[hybrid DFT (HSE06)] Sc₂CuSe (space group No. 129): calculated band gap = 0.00 eV
[DFT (r2SCAN)] TiW31 (space group Fm-3m): formation energy per atom = -0.02 eV per atom
[DFT (r2SCAN)] HfTi₄N₆ (space group No. 12): cell volume per atom = 10.6 Å³ per atom
[hybrid DFT (HSE06)] Ca7CdGe16O40 (space group P1): bandgap calculated with spin–orbit coupling (SOC) = 4.46 eV, mass density = 4.99 g cm⁻³, formation energy with respect to competing phases = 7 meV per atom
[the study of adsorption in HSE06+D4 (starting from r²SCAN's structures)] HfMo2 (space group Fd-3m), (311) surface: H adsorption energy (HSE06+D4) = -1.23 eV
[r²SCAN+rVV10] (011)-oriented Ag₂SnSe₃ surface (space group No. 9): surface energy per unit area = 0.48 J m⁻²
[DFT (r2SCAN)] Mn₅Ge (space group No. 65): bulk modulus B0 = 72 GPa
[DFT (r2SCAN)] (112̄2)-oriented hexagonal La₂O₃ surface: surface energy per unit area = 1.00 J m⁻²
[DD-r²SCANH with spin-orbit coupling] XeNO₃F (space group No. 14): energy by which the lowest direct gap exceeds the band gap with the DD-r2SCANH functional = 0.03 eV
[HSE06 (on a learned potential's structures, which DFT didn't relax again where its forces were small, with any size correction from that potential's own relaxations, and in HSE06's lattice)] monoclinic AlNbO₄ (space group No. 12): copper interstitial migration energy along the most favorable pathway (HSE06) = 0.641 eV
[DFT (r2SCAN)] V2FeSi (space group Ama2): mass density = 6.40 g cm⁻³, formation energy with respect to competing phases = 49 meV per atom, electronic density of states at the Fermi level N(EF) = 0.67 per eV per atom
[hybrid DFT (HSE06)] CuGa₂AsS₂ (space group No. 119): calculated band gap = 1.16 eV
[r²SCAN+U] LiFeSi₃O₈ (space group No. 2): net magnetization = 0.00 μB/atom
[DFT (r2SCAN)] Bi₂O₂Te (space group No. 139): Wulff shape elongation = 1, flatness of the minimum-surface-energy crystal shape = 1.09, Wulff area fraction of the main facet family = 38 %, average surface energy of the equilibrium crystal shape = 0.40 J m⁻², E_f of a 5 nm nanoparticle = -0.890 eV per atom, equilibrium crystal shape (ECS) sphericity Ψ = 0.96
[DFT (r2SCAN)] (213̄1)-oriented Ba₈La₁₅RhO₃₂ surface (space group No. 166) (remark: may be polar): surface energy per unit area = 0.89 J m⁻²
[r²SCAN+rVV10] CsSnSbTe₃ (space group No. 11): bulk modulus B0 = 20 GPa
[vdW-DF-cx] Tb₂PbO (space group No. 129): mass density = 10.17 g cm⁻³, formation energy with respect to competing phases = -9 meV per atom, electronic density of states at the Fermi level N(EF) = 0.24 per eV per atom
[r²SCAN+U] Co₃Fe₄(PO₄)₆ (space group No. 2): cell volume per atom = 11.1 Å³ per atom; vs measured: volume = 11.00 Å³/atom (diffraction)
[r²SCAN+rVV10] TlTeF₅ (space group No. 62): cell volume per atom = 16.7 Å³ per atom; vs measured: volume = 17.93 Å³/atom (diffraction)
[DFT (r2SCAN)] (001)-oriented Pt₅Be₄Cd surface (space group No. 123): workfunction = 3.17 eV
[r²SCAN+rVV10] (201)-oriented Cu₃Ga₃Te₄Se₂ surface (space group No. 5): surface energy per unit area = 0.57 J m⁻²
[r²SCAN+rVV10] Zn₂GeTe₄ (space group No. 121), neutral Ge-site vacancy (V_Ge), Ge-rich conditions: defect formation energy = 1.25 eV
[DFT (r2SCAN)] NdCu₂Mn₅O₁₂ (space group No. 71) (remark: 4f moments left out): net magnetization = 0.80 μB/atom
[r²SCAN+rVV10] LaAgTe₂ (space group No. 10): formation energy per atom = -1.16 eV per atom
[DFT (r2SCAN)] (010)-oriented Cu₅Ge₂ surface (space group No. 63): surface energy per unit area = 0.92 J m⁻²
[DFT (r2SCAN)] BaMgO₂ (space group No. 123): formation energy per atom = -2.19 eV per atom
[a search for surface states (r²SCAN)] Sr₃(BO₃)₂ (space group No. 167): calculated band gap narrowing due to occupied surface states = 0.28 eV
[DFT (r2SCAN)] ZnInGaS₄ (space group No. 82): calculated minimum vertical gap between the valence and conduction bands = 2.46 eV
[r²SCAN+rVV10] (101̄7)-oriented BiCuP₂Te₆ surface (space group No. 148): surface energy per unit area = 0.32 J m⁻²
[DFT (r2SCAN)] La₅O₂NS₄ (space group No. 12): mass density = 5.41 g cm⁻³, formation energy with respect to competing phases = 3 meV per atom, cohesive energy Ec = 6.30 eV per atom
[DFT (r2SCAN)] ordered Sc₁.₅In₀.₅N (space group No. 194): shear modulus = 93 GPa, Young's modulus of elasticity = 226 GPa
[DFT (r2SCAN)] Sc₈Al₇CrF₄₈ (space group No. 148) (remark: the magnetic order is undecided): net magnetization = 0.05 μB/atom